DFT results

According to PBEsol, rhombohedral graphite (C) (started as R-3m (form 2)) (remark: doubtful: it includes the strain energy of another functional's geometry) has an energy relative to the P63/mmc structure of -2.69 meV/atom. According to SevenNet-0 (machine-learned potential), Cr2 Sn1 V1 in Fm-3m has a shear modulus (Hill average) of 7.31 GPa, a Young's modulus (Hill average) of 21.65 GPa, an elastic constant C11 of 227.1 GPa, an elastic constant C12 of 160.7 GPa, an elastic constant C44 of 0.60 GPa and a Poisson's ratio (Hill average) of 0.480. According to PET-MAD-S 1.6 (machine-learned potential), Cs2Pb2Cl3Br3 in Pmmm (remark: without LO-TO splitting) has a highest zone-center phonon frequency of 218 cm⁻¹. At the PET-OMat-S (machine-learned potential) level, Ag4 Ga1 La2 Pb1 in R-3m (+3.6% shear strain between [1-100] and [0001]) shows an energy relative to the unstrained cell of 0.275 meV/atom and a shear stress of 0.169 GPa. At the PBEsol level, CoPdGe2 in P21 (-3% biaxial strain in the (001) plane) shows a volume of 13.8 Å³ per atom. At the mBJ level, In2GaAlO6 in Cm shows a computed band gap of 3.76 eV. At the PBE+D3(BJ) level, Janus PtSSe in P3m1 (P3m1 order with 50% unlike pairs) (remark: doubtful) shows a density of states within about 0.4 eV of the Fermi level of 0.188 states/eV per atom. At the PBEsol level, B2 Fe1 Pd1 in Imma shows a formation energy of -0.19 eV per atom. At the PW91 level, MoWN2 in P-3m1 (remark: doubtful: it includes the strain energy of another functional's geometry) shows an energy relative to the P-6m2 order with 12% unlike pairs of 0.187 meV/atom. At the PBE0 level, In3P2Sb in I-4m2 (at 3 GPa) shows a computed band gap of 1.44 eV. Experimentally, Ga1 Lu1 O3 (phase not stated) has a density of 8.8 g/cm³. According to PBEsol, Ga1 Lu1 O3 in R3c has a density of 8.676 g/cm³, a mean distance to the nearest neighbour of 1.991 Å, a lattice constant a of 5.341 Å, a lattice constant c of 13.61 Å and a mean distance from the Lu site to its 6 nearest neighbours of 2.240 Å. At the PBEsol level, Fe1 Pd1 Pt2 in P4/mmm (remark: not the ground state) shows a net magnetic moment of 1.09 μB per atom. Experimentally, unstrained ZrO2 (P21/c) has a band gap of 5.5 eV. According to HSE06@PBE, baddeleyite (ZrO2) (+2% uniaxial strain along [001], other dimensions held) has a computed band gap of 5.61 eV. According to PBE, In1 Mn6 Sb1 in P-6m2 (spins ferromagnetic) has a net magnetic moment of 1.35 μB per atom. At the PBEsol level, In1 N5 Sc3 Y1 in Cm (+2% biaxial strain in the (010) plane) shows a computed smallest direct gap of 1.174 eV. According to PW91, rhombohedral GeSe has an elastic constant C33 of 37.13 GPa, an elastic constant C44 of 27.93 GPa, a Poisson's ratio (Hill average) of 0.227, a longitudinal speed of sound in a polycrystal of 3.641 km/s, a transverse speed of sound in a polycrystal of 2.164 km/s and an elastic Debye temperature of 248.4 K. According to PBE, Ag1 Cu1 Ni1 Sn1 in F-43m (+0.5% biaxial strain in the (001) plane) has a density of states within about 0.2 eV of the Fermi level of 0.417 states/eV per atom, a mean Fermi velocity of 8.008 10⁵ m/s and an energy relative to the unstrained cell of 0.034 meV/atom. At the PBE level, F4 Mg1 Pd1 in Cmmm (-1% biaxial strain in the (010) plane) shows a volume of 12.8 Å³ per atom. According to PBEsol, Ge1 Ir1 Os1 in P4/nmm has a volume of 15.2 Å³ per atom. According to SevenNet-0 (machine-learned potential), GeBiSbSe4 in I-4m2 (remark: without LO-TO splitting) has a highest zone-center phonon frequency of 138 cm⁻¹. At the PBEsol level, Cr5VC4 in P-3m1 shows a density of states within about 0.2 eV of the Fermi level of 0.886 states/eV per atom. When NbC (Fm-3m) at ambient pressure is measured, the zone-centre TO phonon is 17 THz (zone-centre optical mode, TO and LO not distinguished). At the CHGNet 0.3.0 (machine-learned potential) level, rock-salt NbC (at 4.5 GPa) (remark: without LO-TO splitting) shows a highest zone-center phonon frequency of 166 cm⁻¹. According to PBEsol, Ag1 Al4 in P-6m2 (+2% biaxial strain in the (11-20) plane, other dimensions held) has a mean distance to the nearest neighbour of 2.846 Å, a shortest distance from Ag to its first shell of neighbours of 2.802 Å and a longest distance from Ag to its first shell of neighbours of 2.929 Å. Measurements on Fe1 O2 Sr1 (P4/mmm) find a volume of 13.84 Å³/atom (diffraction). At the PBEsol level, Fe1 O2 Sr1 in P4/mmm shows a volume of 12.8 Å³ per atom. According to r2SCAN, cubic perovskite CsCdF3 (+2% biaxial strain in the (001) plane, other dimensions held) has a mean electron effective mass of 0.43 electron masses. According to PET-OMat-S (machine-learned potential), Co2 Cu1 in P-3m1 (+3% biaxial strain in the (0001) plane, other dimensions held) has an energy relative to the unstrained cell of 25.08 meV/atom and a mean in-plane stress, positive in tension of 11.11 GPa. According to CHGNet 0.3.0 (machine-learned potential), ordered Hf0.5Ti0.5Mo in P2/m (at 6 GPa) has a volume of 16.8 Å³ per atom. At the PET-MAD-S 1.6 (machine-learned potential) level, ordered Sn0.5Ge0.5O2 in Cmmm (+4.5% uniaxial strain along [100], other dimensions held) shows an energy relative to the unstrained cell of 27.06 meV/atom and a uniaxial stress, positive in tension of 16.89 GPa. At the PBE+D3(BJ) level, CdI2-type SnSe2 (+1% uniaxial strain along [1-100]) shows a lowest optical phonon at the zone centre (negative if imaginary) of 123.6 cm⁻¹. According to PBE, Al3 N4 Y1 in P3m1 (remark: without LO-TO splitting) has a highest zone-center phonon frequency of 791 cm⁻¹. According to PBE, Cs2 Ga2 O3 S1 in R-3m has a volume of 22.9 Å³ per atom. According to LDA, Al1 Ga1 In4 N6 in P3m1 has a hole mass (harmonic mean over directions) of 0.183 m_e.